Calculated properties

Formula & Symmetry & System & measured & Method & Cell volume per atom [Å3/atom] \\
\hline
NbMoAl$_{6}$ & P4/mmm & - & - & r2SCAN & 15 \\
SrCoPdO$_{6}$ & P$\bar{3}$1m & - & - & r2SCAN & 13 \\
Sr$_{2}$AuAsO$_{6}$ & C2/m & - & - & HSE06 & 13 \\
ordered Ga$_{0.75}$Al$_{0.25}$Te$_{0.25}$Se$_{0.75}$ & P3m1 & - & - & rev-vdW-DF2 & 26 \\
CaS$_{2}$O$_{5}$ & C2/c & - & - & MACE-MPA-0+D3(BJ) (machine-learned potential) & 16 \\
Co$_{3}$Pd$_{2}$Si$_{5}$ & P4/mmm & - & - & r2SCAN & 12 \\
Pt$_{2}$Ag$_{5}$Au$_{5}$ & Pmmm & +2% uniaxial strain along [010] & - & MACE-MPA-0 (machine-learned potential) & 18 \\
LiCd$_{2}$AlTe$_{4}$ & I$\bar{4}$2m & - & - & MACE-MPA-0+D3(BJ) (machine-learned potential) & 32 \\
SeO$_{2}$Cl$_{2}$ & Fdd2 & at 8 GPa & - & rev-vdW-DF2 & 17 \\
VMo$_{3}$S$_{7}$Se & Cm & -3% uniaxial strain along [001] & - & r2SCAN+D3(BJ) & 18 \\
hexagonal-diamond germanium & - & - & Ge (Fd-3m): volume = 22.63 Å³/atom (298 K, diffraction) & PBEsol & 23 \\
SmHfSi & I4/mmm & - & - & PBEsol & 23 \\
In4NPAs2 & P3m1 & - & - & r2SCAN & 24 \\
NiCuAl$_{2}$ & Imm2 & +2% biaxial strain in the (001) plane & - & PET-OMat-S (machine-learned potential) & 13 \\
CrFeH & Pmma & - & - & PBEsol & 8 \\
Co$_{3}$PdPt$_{2}$ & Amm2 & - & - & r2SCAN & 13 \\